Simulation summary

Zr4ZnIn (space group C2/m, No. 12) was studied in MACE-MPA-0 (machine-learned potential) (remark: without LO-TO splitting), where its highest-frequency Γ mode without LO–TO splitting equals 164 cm⁻¹.
Pt2PdB (space group Cmcm, No. 63) was studied in TM, where its density of electronic states g(E) within roughly 0.2 eV on either side of the Fermi level equals 0.478 states/eV per atom.
Within PET-OMat-S (machine-learned potential), the point defect Ag_In in Zr2PdCu3In2 (space group P-4m2, No. 115) (1/8 substitution) is found to have a substitutional energy of 0.58 eV.
Zr2Zn3(100) (space group Fdd2, No. 43) (4.6 Å thin film) was studied in r2SCAN+SOC (remark: doubtful: it includes the strain energy of another functional's geometry), where its surface energy σ equals 1.66 J m⁻².
The point defect V_In[0] (site 1 of 3) in Au4In3Sn2Sb (space group P3m1, No. 156) (30-atom supercell) was studied in r²SCAN, where its mean outward relaxation of the nearest neighbours around the defect equals -0.029 Å and its displacement d_max of the most displaced host atom equals 0.151 Å.
Within HISS, BaCaBiBr(10-11) (space group R-3m, No. 166) (13.5 Å thin film) is found to have an electron affinity (EA) of 1.78 eV.
The point defect Cl_S (site 2 of 4) in Sn2WMoS8 (space group P-6m2, No. 187) (x_Cl = 12.5%) was studied in MS2, where its theoretical gap between the highest occupied and lowest unoccupied levels equals 0.000 eV.
Within GGA-PBEsol, the point defect Ag_Mg in BaCa4Mg (space group P4/mmm, No. 123) (1/4 substitution) is found to have a density of electronic states g(E) within roughly 0.4 eV on either side of the Fermi level of 1.223 states/eV per atom.
In substituting for Mg (3-fold site) in Ca3Mg7Zn4 (space group C2/m) (1 in 21) was studied in PBEsol+D3(BJ), where its density of electronic states g(E) within roughly 0.4 eV on either side of the Fermi level equals 0.551 states/eV per atom.
The point defect Pb_Sn (next to 3 Ge and 1 Si) in SnGe4Si (space group Pm, No. 6) (1/4 substitution) was studied in PET-MAD-S 1.6 (machine-learned potential), where its substitutional energy equals 0.58 eV.
Ir3Rh5(110) (space group P4/mmm, No. 123) (7.6 Å thin film) was studied in HISS (remark: doubtful: it includes the strain energy of another functional's geometry), where its surface energy σ equals 3.24 J m⁻².
Within HSE06, the (110) surface of TaPt (space group P4/mmm) (5.9 Å film) is found to have a density of electronic states g(E) within roughly 0.2 eV on either side of the Fermi level of 0.631 states/eV per atom.
Within HSE06, the point defect Ga_Si in Hf5Si3 (space group P63/mcm, No. 193) (1/12 substitution) is found to have a density of electronic states g(E) within roughly 0.4 eV on either side of the Fermi level of 0.353 states/eV per atom.
Within r²SCAN, Zr6C3O2(110) (space group C2/m, No. 12) (4.7 Å thin film) is found to have an electron work function of 3.30 eV.
In the lab, Al2O3 (C2/m) shows a = 11.795, b = 2.91, c = 5.621 Å (powder, diffraction structure refinement, on the paper's own axes). θ-Al2O3 (space group C2/m, No. 12) was studied in r²SCAN, where its lattice parameter a equals 11.81 Å, its lattice parameter b equals 2.909 Å and its c equals 5.620 Å.
Within HSEsol, the (010) surface of AcHO2 (space group P21/m) (12.2 Å film) is found to have an electron affinity (EA) of 0.95 eV.
Sc2Au3In(10-10) (space group P-3m1, No. 164) (4.1 Å thin film) was studied in GGA-PBEsol, where its electron work function equals 3.86 eV.
Ti2TaNbAl12 (space group P4/mmm, No. 123) was studied in GGA-PBEsol, where its formation enthalpy equals -0.39 eV/atom.
The point defect Al_Ge in GeS2 (space group I-42d, No. 122) (x_Al = 25%) was studied in r²SCAN, where its lattice parameter a equals 5.497 Å, its c equals 9.340 Å, its mean distance between the dopant and its 4 nearest neighbours equals 2.256 Å and its atomic volume change ΔΩ/Ω_0 equals -2.938 %.
GaAl2PSb2 (space group Imm2, No. 44) was studied in GW (G₀W₀@r2SCAN), where its theoretical energy gap equals 1.24 eV.
Within GGA-PBEsol, the (10-10) surface of TiNi2 (space group P63/mmc) (4.1 Å film) is found to have a density of electronic states g(E) within roughly 0.2 eV on either side of the Fermi level of 1.432 states/eV per atom.
Within GGA-PBEsol, CoPd2Ni(11-20) (space group R3m, No. 160) (6.6 Å thin film) is found to have a surface energy σ of 2.08 J m⁻².
Within r²SCAN, WIr3(111) (space group Pm-3m, No. 221) (4.5 Å thin film) is found to have a density of electronic states g(E) within roughly 0.2 eV on either side of the Fermi level of 1.107 states/eV per atom.
Within HSE06, Sb substituting for Si (8-fold site) in Ru5Si3 (space group Pbam) (1 in 12) is found to have a density of electronic states g(E) within roughly 0.4 eV on either side of the Fermi level of 0.416 states/eV per atom.